compound	symmetry	case	method	remark	result	experiment
WMoS4	P-6m2	-	PET-OMat-S+D3(BJ) (machine-learned potential)	-	atomic volume 18 Å^3/atom	-
L12 Fe3Ga	-	-	DFT (PBEsol)	-	magnetization M 1.7 μ_B/atom	-
EuIn2Al2	Imm2	-	DFT (PBEsol)	-	magnetization M 1.4 μ_B/atom	-
GaAlAs2	P3m1	-	PBE0@PBE	-	calculated direct gap Eg,dir 2.128 eV	-
HfZrRu2O8	C222	-	DFT (PBEsol)	not the ground state	formation enthalpy -2.2 eV/atom	-
Ti4IrAg3	P4/mmm	-	DFT (PBEsol)	-	density 9.065 g/cm³; average distance from each atom to its closest neighbor 2.714 Å; length of lattice vector a 6.643 Å; lattice constant c 2.936 Å; mean distance between the silver site and the 14 closest atoms 2.974 Å	-
LiGaSiO4	C2/m	-	DFT (PBEsol)	-	static relative permittivity 11	-
Mg3InGaO6	R3m	-	mBJ	-	calculated Eg 4.1 eV	-
In2GaTe2Se	Immm	+3% uniaxial strain along [010]	r2SCAN meta-GGA	-	atomic volume 28 Å^3/atom	-
ScN	Fm-3m	on the lattice of TbN	DFT (PBE)	-	average distance from each atom to its closest neighbor 2.454 Å; mean distance between the scandium site and the 6 closest atoms 2.454 Å	-
MgGeO2	P3m1	-	DFT-LDA	-	atomic volume 14 Å^3/atom	-
HgPbSSe	R3m	-	revPBE	doubtful: the gap is so narrow that the bands may be inverted	hole effective mass (harmonic mean over directions) 0.332 mₑ	-
purple plague (AuAl2)	-	-0.8% uniaxial strain along [001]	DFT (PBEsol)	-	density of states N(E) averaged over approximately EF ± 0.2 eV 0.300 states/eV per atom; Fermi-surface average of vF 11.01 10⁵ m/s; strain energy Es 0.260 meV atom⁻¹; longitudinal stress in uniaxial tension (+) or compression (−) -0.621 GPa	-
GeSi3C3Sn	Cm	+2% uniaxial strain along [100]	PET-MAD-S 1.6+D3(BJ) (machine-learned potential)	-	strain energy Es 4.236 meV atom⁻¹; longitudinal stress in uniaxial tension (+) or compression (−) 4.957 GPa	-
Sc3GaN4	Pm	on the lattice of In3GaN4	DFT (PBE)	-	lowest zone-centre optic mode frequency (negative when imaginary) 132.1 cm-1	-
TaNbVN3	Pm	-1.2% biaxial strain in the (100) plane	r2SCAN meta-GGA	-	maximum distance from Nb to its first-shell neighbors 2.197 Å; lattice strain perpendicular to the (100) planes 0.680 %	-
Bi2FeAlO6	R-3	+2% biaxial strain in the (0001) plane	SevenNet-l3i5 (machine-learned potential)	-	strain energy Es 8.055 meV atom⁻¹; ⟨σ∥⟩ (tension positive) 5.298 GPa	-
Sc3InN4	Pm-3m	-2.4% biaxial strain in the (001) plane, other dimensions held	WC	-	strain energy Es 21.91 meV atom⁻¹; ⟨σ∥⟩ (tension positive) -13.39 GPa	-
rodolicoite (FePO4)	-	-1.5% biaxial strain in the (11-20) plane, other dimensions held	DFT (PBEsol)	not the ground state	average distance from each atom to its closest neighbor 1.594 Å; minimum first-shell coordination distance d_min of P 1.541 Å; maximum distance from P to its first-shell neighbors 1.545 Å	-
InGaAl2O6	R3	-	RPBE	-	atomic volume 10 Å^3/atom	-
TlCl	F-43m	-	DFT (PBE)	-	ε∞ (isotropic average) 2.890; directionally averaged long-wavelength refractive index 1.700; refractive index difference ne − no 0.000	TlCl (Pm-3m): electronic permittivity = 4.76 (293 K), refractive index = 2.247 (at 589 nm)
W2MoReS8	Pmm2	+1.5% biaxial strain in the (010) plane, other dimensions held	GFN1-xTB (tight binding)	doubtful: it relaxed to a cell whose proportions differ from the given one's by over 8%	density of states N(E) averaged over approximately EF ± 0.4 eV 0.214 states/eV per atom; strain energy Es 4.523 meV atom⁻¹; ⟨σ∥⟩ (tension positive) 2.812 GPa	-
HfCo6Ge6	P6/mmm	+2% uniaxial strain along [11-20]	PET-OMat-S (machine-learned potential)	-	strain energy Es 3.760 meV atom⁻¹; longitudinal stress in uniaxial tension (+) or compression (−) 4.493 GPa	-
Sc5Al2N7	C2/m	-	DFT (PBEsol)	-	length of lattice vector a 10.22 Å; unit-cell edge length b 3.081 Å; lattice constant c 9.345 Å; density 4.281 g/cm³; average distance from each atom to its closest neighbor 2.144 Å; angle between the a and c axes of the conventional cell 96.41 deg	-
InSb	-	-	DFT (PBEsol)	-	atomic volume 35 Å^3/atom	volume = 33.85 Å³/atom (diffraction)
Al4PAs3	Pmm2	-2.4% biaxial strain in the (001) plane	DFT (PBEsol)	-	atomic volume 22 Å^3/atom	-
WTiO4	I-4m2	-1.5% biaxial strain in the (001) plane	r2SCAN meta-GGA	-	atomic volume 11 Å^3/atom	-
ZrSiTe	P4/nmm	-	PBE+D3(BJ)	doubtful	density of states N(E) averaged over approximately EF ± 0.2 eV 0.101 states/eV per atom	-
Fe2PBr	R3m	-	DFT (PBE)	-	magnetization M 0.8 μ_B/atom	-
Ta2NbN3	P-6	+0.5% biaxial strain in the (10-10) plane	DFT (PBEsol)	-	strain energy Es 1.019 meV atom⁻¹; ⟨σ∥⟩ (tension positive) 3.098 GPa	-
Al2SeS	-	sheet	DFT (PBEsol)	-	valence band maximum below the vacuum level 6.1 eV	-
Al2PAs	P3m1	+1.2% biaxial strain in the (0001) plane	GFN1-xTB (tight binding)	-	atomic volume 22 Å^3/atom	-